We ran hybrid DFT (HSE06) on the (110) facet of La3Ni2Si3 (space group No. 63) (film 7.6 angstroms in thickness) (remark: doubtful: it includes the strain energy of another functional's geometry) and found that its specific surface energy is 1.3 J/m^2.

When a Tl-for-Rb substitution in cubic perovskite RbUO3 (1 in every 7 substituted) is calculated with DFT-PBEsol, the net μ_spin per cell is 7 μ_B and the maximum site-projected spin moment is 0.848 μ_B.

When a two-dimensional structure of TiCr3Te8 (space group No. 166) (1 monolayer) is calculated with hybrid DFT (HSE06) (remark: doubtful: this k-mesh is coarse for a metal), the electron work function is 5.5 eV.

When the (001) facet of ZrInSn (space group No. 63) (film 10.4 angstroms in thickness) is calculated with v2-sregTM (remark: doubtful), the near-Fermi-level density of states (DOS, window half-width ≈ 0.2 eV) is 0.472 states/eV per atom.

When YRh2Sn (space group No. 194) is calculated with DFT (r2SCAN), the E_form is -0.8 eV/atom.

When a neutral C interstitial defect in Co2PtCu5 (space group No. 65) (32 atoms per supercell, pure elements as reference) is calculated with DFT (r2SCAN), the formation enthalpy is 1.2 eV.

When a Mg-for-Si substitution in SiO2 (space group No. 182) (1 in every 12 substituted) is calculated with HLE17, the net μ_spin per cell is 1.994 μ_B and the maximum site-projected spin moment is 0.421 μ_B.

We ran MACE-MPA-0 (machine-learned potential) on W4Pt5Cu (space group No. 123) and found that its bulk elastic modulus is 264 GPa.

We ran PBEsol+D3 on a neutral As vacancy (site 1 of 2) in AsTe2 (space group P21) (36-atom cell, As-rich) (remark: doubtful: it includes the strain energy of another functional's geometry) and found that its formation enthalpy is 1.2 eV.

When Ba3Mg6Cu2AgIn3 (space group No. 42) is calculated with DFT (LDA), the near-Fermi-level density of states (DOS, window half-width ≈ 0.4 eV) is 0.615 states/eV per atom.

We ran vdW-DF-C09 on a (10-10)-oriented film of CaMgAu2 (roughly 9 angstroms thick, using the ordered phase's crystallographic axes) and found that its near-Fermi-level density of states (DOS, window half-width ≈ 0.2 eV) is 0.392 states/eV per atom.

We ran PBEsol+DMFT on Ni4Te3SO4 (space group No. 107) and found that its maximum long-time d-shell magnetic moment in the paramagnetic phase is 1.858 μ_B and its maximum instantaneous local moment of a d shell is 1.923 μ_B.

We ran hybrid DFT (HSE06) on a (110)-oriented film of Y3Pt2Ni (approximately 12 Å thick, {110} in cubic notation) and found that its theoretical energy gap is 0.0 eV.

We ran HISS on the (110) facet of Sc3ZnN (space group No. 63) (film 12.5 angstroms in thickness) (remark: doubtful: it includes the strain energy of another functional's geometry) and found that its specific surface energy is 1.5 J/m^2.

We ran DFT (r2SCAN) on a Cu-for-Rh substitution in HfRhNi2 (space group No. 123) (1 in every 8 substituted) and found that its cell parameter a is 3.758 angstrom, its cell parameter along the c axis is 3.799 angstrom, its average distance from the impurity site to the 12 nearest atoms is 2.651 angstrom and its ΔV/V (per-atom volumes) is -0.635 %.

We ran TM on a neutral missing Cu atom (8-fold site) in MgCu5 (space group No. 191) (copper-rich, 36 atoms/cell) (remark: doubtful: it includes the strain energy of another functional's geometry) and found that its formation enthalpy is 1.1 eV.

When the (110) facet of Ru2NiCu (space group No. 123) (film 5.4 angstroms in thickness) is calculated with vdW-DF3-opt2, the theoretical energy gap is 0.0 eV.

When Hg substituting for Au in PdAu2In (space group P4/mmm) (1 in 16) is calculated with BLYP, the near-Fermi-level density of states (DOS, window half-width ≈ 0.4 eV) is 0.396 states/eV per atom.

When a two-dimensional structure of ZrSn2Se6 (space group No. 148) (1 monolayer) is calculated with DFT (r2SCAN), the VBM depth below vacuum is 6.4 eV.

When the (100) facet of Zr6MoRh (space group No. 139) (film 11.6 angstroms in thickness) is calculated with BEEF-vdW (remark: doubtful: it includes the strain energy of another functional's geometry), the specific surface energy is 1.7 J/m^2.

As measured, DyAgSb2 (P4/nmm) has a saturation moment per atom of 2.525 μB (in a saturating field, in the basal plane, 2 K, magnetisation). We ran DFT-PBEsol on DyAgSb2 (space group No. 129) and found that its net magnetization is 1.2 μ_B/atom.

We ran MS-PBEl on an O-for-N substitution in Ni3ZnN (space group No. 221) (1 in every 8 substituted) (remark: doubtful: it includes the strain energy of another functional's geometry) and found that its energy of substitution is -0.8 eV.

When the (010) facet of Fe2Pt3 (space group No. 43) (film 6.5 angstroms in thickness) is calculated with BLYP, the net magnetization is 1.4 μ_B/atom.

We ran r2SCAN+rVV10 on a Cr-for-Bi substitution in alpha-BiFeO3 (1 in every 8 substituted) and found that its net μ_spin per cell is 3 μ_B and its maximum site-projected spin moment is 3.873 μ_B.

We ran mBEEF on FrNa2P (space group No. 59) and found that its volume per atom is 32 Å^3/atom.

When HfIrCoIn (space group No. 216) is calculated with DFT (LDA), the net magnetization is 0.2 μ_B/atom.

We ran DFT-PBEsol on the (10-10) facet of HfCuZn (space group No. 189) (film 5.8 angstroms in thickness) and found that its near-Fermi-level density of states (DOS, window half-width ≈ 0.2 eV) is 1.023 states/eV per atom.

We ran HISS on the (100) facet of Sn2Te5 (space group No. 12) (film 17.5 angstroms in thickness) and found that its theoretical minimum direct band gap is 1.448 eV.

We ran hybrid DFT (HSE06) on a sheet of CoBr2 (space group P-3m1) (4 layers) and found that its maximum site-projected spin moment is 2.651 μ_B.

When Sc3RhGaAl2SnGe (space group No. 6) is calculated with SevenNet-0 (machine-learned potential), the Voigt–Reuss–Hill shear modulus is 20.83 GPa, the Young's modulus (Voigt–Reuss–Hill average) is 57.48 GPa, the maximum phonon frequency at Γ (simulation cell) is 308.9 cm^-1, the energy relative to the composition-weighted average of Sc3RhGaAl2Ge2 and Sc3RhGaAl2Sn2 in their Amm2 forms is 3.695 meV atom⁻¹, the Poisson's ratio (Voigt–Reuss–Hill average) is 0.380 and the aggregate compressional wave velocity V_P is 4.425 km/s.

When the (10-10) facet of Mn6Ge2P (space group No. 189) (film 21.9 angstroms in thickness) is calculated with DFT (r2SCAN), the near-Fermi-level density of states (DOS, window half-width ≈ 0.2 eV) is 0.312 states/eV per atom, the spin polarization near the Fermi level is -23.28 % and the maximum site-projected spin moment is 3.747 μ_B.

We ran DFT-PBEsol on the (110) facet of TiMnIrZn (space group No. 216) (film 8.5 angstroms in thickness) and found that its electron work function is 4.6 eV.